When Na2Li2TiO4 (C2/m, no. 12) is calculated with PBEsol, the lowest optical phonon frequency at Γ (imaginary shown as negative) is -127.6 cm⁻¹, the average high-frequency dielectric constant is 3.746 and the directionally averaged long-wavelength refractive index is 1.935.

We ran MACE-MPA-0 (machine-learned potential) on In2BiSbO8 (Immm, no. 71) and found that its bulk modulus B0 is 143 GPa.

When CaMg5Sb4 (P-3m1, no. 164) is calculated with PET-MAD-S 1.6 (machine-learned potential) (remark: without LO-TO splitting), the highest phonon wavenumber at q = 0 (without LO–TO splitting) is 253 cm⁻¹.

Experiment gives PbO2 (P42/mnm) a volume of 13.88 Å³/atom (diffraction). When PbO2 (C2/m, no. 12) is calculated with PBEsol, the atomic volume is 14.8 Å³/atom.

When ordered Si0.5Sn0.5 (R-3m, no. 166) is calculated with HISS+SOC, the calculated direct gap Eg,dir is 1.069 eV.

When LaIrGaN (P4/nmm, no. 129) is calculated with PET-OMAD-S (machine-learned potential), the lowest optical phonon frequency at Γ (imaginary shown as negative) is 53.37 cm⁻¹.

When HfZr3CN3 (Pm-3m, no. 221) is calculated with HSE06 (remark: without LO-TO splitting), the highest phonon wavenumber at q = 0 (without LO–TO splitting) is 562 cm⁻¹.

We ran BEEF-vdW on Pt3Pd3Ag3InGa2 (Cmm2, no. 35) and found that its DOS within ~0.4 eV of EF is 0.310 states/eV per atom and its energy of mixing ΔE_mix (reference states: PtPdAgGa and PtPdAgIn, both in space group P4mm) is 19.47 meV per atom.

When TaAuCo (P63/mmc, no. 194) is calculated with MACE-MPA-0 (machine-learned potential), the shear modulus (VRH average) is 63.52 GPa, the Hill Young's modulus EH is 174.4 GPa, the elastic constant C11 is 314.2 GPa, the elastic constant C12 is 207.2 GPa, the elastic constant C13 is 163.6 GPa and the elastic constant C33 is 364.8 GPa.

We ran mBJ on KN3 (R-3m, no. 166) (remark: doubtful) and found that its hole eff. mass (directional harmonic avg.) is 3.930 m_e.

When Sr2Ag2AsPO8 (Amm2, no. 38) (-2% axial strain in the [010] direction) is calculated with PBEsol, the static dielectric constant is 11.3.

We ran r²SCAN on Ti4N (Pm-3m, no. 221) and found that its formation energy per atom is -0.83 eV per atom.

We ran HSE06+BSE on NaInS2 (P3m1, no. 156) and found that its n(589 nm) with excitonic effects is 2.608.

We ran HSE06 on TaZr2Mo5 (I4/mmm, no. 139) and found that its calculated band-gap energy is 0.00 eV.

When RbIF6 (R-3, no. 148) (constrained to the CsIF6 lattice) is calculated with r²SCAN (remark: without LO-TO splitting), the highest phonon wavenumber at q = 0 (without LO–TO splitting) is 566 cm⁻¹.

We ran r2SCAN+D4 on MgZnSSe (P-4m2, no. 115) (remark: without LO-TO splitting) and found that its highest phonon wavenumber at q = 0 (without LO–TO splitting) is 389 cm⁻¹.